First-principles data

Formula & Space group & Case & Functional & Remark & Result & experiment \\
\hline
rutile SnO$_2$ & - & - & LAK & - & hole effective mass (harmonic mean over directions) 1.504 m_0 & - \\
wurtzite ZnSe & P63mc & - & GGA-PBEsol & - & theoretical band gap 1.27 eV & band gap 2.8 eV (wurtzite) \\
GeSi3O8 & C2 & -1% biaxial strain in the (001) plane & HSE06@PBE & - & theoretical direct band gap 6.606 eV & - \\
monoclinic TiHfSr$_2$O$_6$ & No. 12 & - & MACE-MPA-0 (machine-learned potential) & without LO-TO splitting & top zone-centre optical mode 793 1/cm & - \\
cubic Si & No. 206 & - & MACE-MPA-0 (machine-learned potential) & - & v$_t$ (polycrystal) 4.442 km s⁻¹; Debye temperature (elastic) 553.0 K & Debye temperature 517 K (polycrystal, calorimetric, low-temperature heat capacity); Si (Fd-3m): transverse speed of sound 5.35 km/s (298 K, isotropic average from elastic moduli) \\
tetragonal CSi$_3$ & No. 115 & under +6.75% shear between [100] and [001] & GGA-PBE & - & nearest-neighbor distance averaged over all atoms 2.046 Å; shortest Si nearest-neighbour distance 1.970 Å; distance from Si to its farthest first-shell neighbor 2.324 Å & - \\
rock-salt TiN & - & - & GGA-PBEsol & - & unit-cell parameter a 4.206 Å; ρ$_{calc}$ 5.522 g/cc; nearest-neighbor distance averaged over all atoms 2.103 Å; shortest Ti nearest-neighbour distance 2.103 Å; distance from Ti to its farthest first-shell neighbor 2.103 Å & a = 4.235 Å (NaCl type), density 5.39 g/cm³ (B1, 298 K, composition about TiN0.97) \\
HgZnSeTe & R3m & +2% uniaxial strain along [11-20], other dimensions held & PET-OMAD-S+D3(BJ) (machine-learned potential) & without LO-TO splitting & top zone-centre optical mode 212 1/cm & - \\